Calculated properties

WNb (Pm-3m) was studied in DFT (PBEsol) (remark: without LO-TO splitting), where its ω_max(Γ) equals 237 cm-1.
Within DFT (PBEsol), Ga2PSb (P-4m2) (+1% biaxial strain in the (001) plane) (remark: without LO-TO splitting) is found to have an ω_max(Γ) of 317 cm-1.
Within PET-OMat-S (machine-learned potential), CuPt-ordered InGaSb2 (R3m) (-2.25% biaxial strain in the (0001) plane) (remark: without LO-TO splitting) is found to have an ω_max(Γ) of 199 cm-1.
Within DFT (PBEsol), CoAgAl2 (P4/mmm) (remark: without LO-TO splitting) is found to have an ω_max(Γ) of 356 cm-1.
Within DFT (PBE), AlAs (-1% biaxial strain in the (001) plane) (remark: without LO-TO splitting) is found to have an ω_max(Γ) of 352 cm-1. When unstrained AlAs (zinc blende, F-43m) is measured, the highest zone-centre phonon is 363 cm⁻¹ (Raman).
Hf2MoTiO8 (P-42m) was studied in CHGNet 0.3.0 (machine-learned potential) (remark: without LO-TO splitting), where its ω_max(Γ) equals 703 cm-1.
InGa2Al3As6 (Pm) was studied in MACE-MPA-0 (machine-learned potential) (remark: without LO-TO splitting), where its ω_max(Γ) equals 340 cm-1.
SrHfP2 (R-3m) was studied in SevenNet-l3i5 (machine-learned potential) (remark: without LO-TO splitting), where its ω_max(Γ) equals 304 cm-1.
Within DFT (PBEsol), w-BN (P6_3mc) (remark: without LO-TO splitting) is found to have an ω_max(Γ) of 1116 cm-1. Measurements on BN (hexagonal, AA' stacking, P63/mmc) find a highest zone-centre phonon of 1367 cm⁻¹ (infrared spectroscopy).
Within PET-MAD-S 1.6+D3(BJ) (machine-learned potential), 1T-SnSSe (-1.5% biaxial strain in the (0001) plane) (remark: without LO-TO splitting) is found to have an ω_max(Γ) of 334 cm-1.
Within DFT (PBEsol), rhombohedral GeTe (remark: without LO-TO splitting) is found to have an ω_max(Γ) of 122 cm-1. In the lab, it shows a highest zone-centre phonon of 127 cm⁻¹ (rhombohedral ferroelectric, Raman scattering).
Within PET-MAD-S 1.6 (machine-learned potential), InGa2B3N6 (P3m1) (remark: without LO-TO splitting) is found to have an ω_max(Γ) of 1241 cm-1.
Cd2Zn2Se3Te (Pmm2) was studied in Stillinger-Weber (force field) (remark: without LO-TO splitting), where its ω_max(Γ) equals 308 cm-1.
Within DFT (PBE), BAl3P2As2 (Pmm2) (remark: without LO-TO splitting) is found to have an ω_max(Γ) of 591 cm-1.
Within GFN1-xTB (tight binding), In2AlP2As (P3m1) (remark: without LO-TO splitting) is found to have an ω_max(Γ) of 412 cm-1.
GeSi7 (Cm) (at 2 GPa) was studied in GFN1-xTB (tight binding) (remark: without LO-TO splitting), where its ω_max(Γ) equals 461 cm-1.
Within EAM (force field), CoCu (C2/m) (remark: without LO-TO splitting) is found to have an ω_max(Γ) of 300 cm-1.
Within DFT (PBEsol), LaCd (Pm-3m) (on the lattice of LaZn) (remark: without LO-TO splitting) is found to have an ω_max(Γ) of 134 cm-1.
NaLaSbI (P4/mmm) was studied in PET-OMat-S (machine-learned potential) (remark: without LO-TO splitting), where its ω_max(Γ) equals 119 cm-1.
Within DFT (PBEsol), TiSiO4 (Cmmm) (remark: without LO-TO splitting) is found to have an ω_max(Γ) of 849 cm-1.
Within DFT (PBEsol), cubic WO3 (-1% uniaxial strain along [110]) (remark: without LO-TO splitting) is found to have an ω_max(Γ) of 581 cm-1.
Within DFT (PBEsol), matlockite-type SrFCl (P4/nmm) (+2.4% biaxial strain in the (001) plane, other dimensions held) (remark: without LO-TO splitting) is found to have an ω_max(Γ) of 294 cm-1.
Hf3Nb3C4 (P3m1) was studied in PET-OMAD-S (machine-learned potential) (remark: without LO-TO splitting), where its ω_max(Γ) equals 633 cm-1.
Within PBE+D3(BJ), InGa3Se4 (P3m1) (+1.2% uniaxial strain along [11-20]) (remark: without LO-TO splitting) is found to have an ω_max(Γ) of 295 cm-1.
Within DFT (PBE), zinc-blende HgTe (remark: without LO-TO splitting) is found to have an ω_max(Γ) of 98 cm-1. Experiment gives HgTe (zinc blende, F-43m) a highest zone-centre phonon of 116 cm⁻¹ (film, 1.5 K, resonant Raman scattering).
Within DFT (PBEsol), YSc2In2N5 (R-3m) (remark: without LO-TO splitting) is found to have an ω_max(Γ) of 598 cm-1.
Within DFT (r2SCAN), lonsdaleite Si (+0.8% uniaxial strain along [0001]) (remark: without LO-TO splitting) is found to have an ω_max(Γ) of 512 cm-1. Experiment gives unstrained Si (4-layer polytype, P63/mmc) a highest zone-centre phonon of 516 cm⁻¹ (powder, Raman at room temperature).
HfNbN2 (P-6m2) was studied in DFT (PBE) (remark: without LO-TO splitting), where its ω_max(Γ) equals 577 cm-1.
Within DFT (PBEsol), PdFe (Pm-3m) (on the lattice of CoFe) (remark: without LO-TO splitting) is found to have an ω_max(Γ) of 281 cm-1.
FeSbAs (Pmn2_1) (+1% biaxial strain in the (001) plane, other dimensions held) was studied in DFT (PBE) (remark: without LO-TO splitting), where its ω_max(Γ) equals 286 cm-1.
Within MACE-MPA-0 (machine-learned potential), MgCd3O4 (P3m1) (remark: without LO-TO splitting) is found to have an ω_max(Γ) of 536 cm-1.
Within SevenNet-0 (machine-learned potential), zinc-blende CdTe (F-43m) (-1% biaxial strain in the (001) plane) (remark: without LO-TO splitting) is found to have an ω_max(Γ) of 130 cm-1. In the lab, unstrained CdTe (F-43m) shows a highest zone-centre phonon of 141 cm⁻¹ (Raman scattering).